Computed values

Task: estimate the SevenNet-l3i5 (machine-learned potential) result for rocksalt indium nitride (Fm-3m, No. 225) (-3% uniaxial strain parallel to [110]).
Answer: lowest zone-centre optic mode frequency (negative when imaginary) 207.6 cm^-1

Q: What does DFT-HSE06 give for rhombohedral Ba₂InBiO₆ (R-3, No. 148)?
A: The computed bandgap is 1.5 eV.

Q: What does DFT-r2SCAN give for wurtzite cadmium selenide (P6₃mc, No. 186) (-2.25% uniaxial strain parallel to [11-20])?
A: The computed minimum direct band gap is 1.012 eV.
In experiments on unstrained CdSe (P63mc), the band gap is 1.74 eV (300 K).

Q: What does DFT-r2SCAN give for trigonal InGa₂Al₃P₆ (P3m1, No. 156)?
A: The harmonic average of the effective mass of holes over crystal directions is 0.393 m0.

Q: What does DFT-HSE06 give for tetragonal NbIn₂ (P4/mmm, No. 123)?
A: The single-crystal elastic constant C13 is 49.38 GPa, the single-crystal elastic constant C33 is 244.2 GPa, the single-crystal elastic constant C44 is 37.72 GPa, the ν (Hill average) is 0.359, the longitudinal sound velocity v_l (polycrystalline) is 4.188 km s⁻¹ and the transverse elastic wave velocity in the polycrystal is 1.962 km s⁻¹.

Q: What does TASK give for Ga4Te3Se (P3m1)?
A: The harmonic average of the effective mass of holes over crystal directions is 0.364 m0.

Q: What does DFT-PBEsol give for tetragonal Zr₂Mg (I4/mmm, No. 139)?
A: The resistivity ρ at 300 K is 27 μΩ cm.

Q: What does DFT (LDA) give for hexagonal NbMoTe₄ (P-6m2, No. 187)?
A: The DOS near E_F (about ±0.2 eV) is 0.577 states/eV per atom.

Q: What does SG4 give for trigonal Pd₂Mg₃ (P-3m1, No. 164)?
A: The DOS near E_F (about ±0.2 eV) is 0.383 states/eV per atom, the modulus of rigidity (Hill average) is 31.38 GPa, the modulus of elasticity (Hill average) is 82.69 GPa, the single-crystal elastic constant C11 is 115.3 GPa, the single-crystal elastic constant C12 is 61.34 GPa and the single-crystal elastic constant C13 is 46.88 GPa.

Task: estimate the PET-OMat-S (machine-learned potential) result for tetragonal CuAuIn₄ (P4/mmm, No. 123) (remark: without LO-TO splitting).
Answer: maximum zone-center phonon frequency (no LO-TO splitting) 150 cm^-1

Q: What does PET-OMAD-S (machine-learned potential) give for Sc2Se2Te (Immm)?
A: The E_form is -1.5 eV atom⁻¹.

Task: estimate the DFT-r2SCAN result for La2Pb2S3OCl2 (Pm) (remark: doubtful).
Answer: harmonic average of the effective mass of holes over crystal directions 1.913 m0

Task: estimate the DFT-HSE06 result for TiPdAu (I4mm) (-1.5% biaxial strain in the (110) plane, other dimensions held).
Answer: computed bandgap 0.0 eV

Task: estimate the WC result for tetragonal MoPtAl₂ (P4/mmm, No. 123) (ε_biax = -1% in the (001) plane).
Answer: DOS near E_F (about ±0.2 eV) 0.742 states/eV per atom and avg. Fermi velocity v_F 3.099 10⁵ m/s

Q: What does DFT-HSE06 give for tetragonal Ba₂NiAgN (P4/mmm, No. 123)?
A: The lowest zone-centre optic mode frequency (negative when imaginary) is 45.61 cm^-1.

Q: What does DFT-r2SCAN give for orthorhombic Ta₃Al (Cmcm, No. 63)?
A: The electron-phonon coupling constant λ is 0.298 and the electronic mean free path at T = 300 K is 5.636 nm.

Task: estimate the PET-OMAD-S (machine-learned potential) result for tetragonal ordered Mg₀.₅Cd₀.₅S (I4₁/amd, No. 141).
Answer: average volume per atom 19 Å3/atom

Task: estimate the WC result for Ru4RhAl5 (P4/m) (remark: doubtful: it includes the strain energy of another functional's geometry).
Answer: E_form -0.7 eV atom⁻¹

Q: What does DFT-r2SCAN give for tetragonal RuSn₂ (I4/mcm, No. 140)?
A: The a is 6.379 Å, the cell length c is 5.771 Å, the ρ_calc is 9.572 g/cm^3 and the average nearest-neighbor distance is 2.790 Å.
Experimentally, RuSn2 (I4/mcm) has a = 6.389, c = 5.693 Å (diffraction).

Task: estimate the PBEsol+DMFT result for cubic CoRu₇ (Fm-3m, No. 225).
Answer: max. long-lived d moment (PM state) 0.245 Bohr magnetons, max. instantaneous d moment 1.586 Bohr magnetons and quasiparticle mass renormalization 1.264

Q: What does DFT-r2SCAN give for tetragonal Zr₃TaV₄Ge₄ (I4mm, No. 107)?
A: The lowest zone-centre optic mode frequency (negative when imaginary) is 102.1 cm^-1.

Task: estimate the EAM (force field) result for L12 TiAl3 (Pm-3m) (+0.5% biaxial strain in the (001) plane).
Answer: lowest zone-centre optic mode frequency (negative when imaginary) 225.3 cm^-1

Q: What does mBEEF give for rhombohedral ordered AlP₀.₈Sb₀.₂ (R3m, No. 160) (remark: doubtful: it includes the strain energy of another functional's geometry)?
A: The E_form is -0.6 eV atom⁻¹.

Q: What does rev-vdW-DF2 give for trigonal SnSi₅C₆ (P3m1, No. 156)?
A: The computed bandgap is 0.8 eV.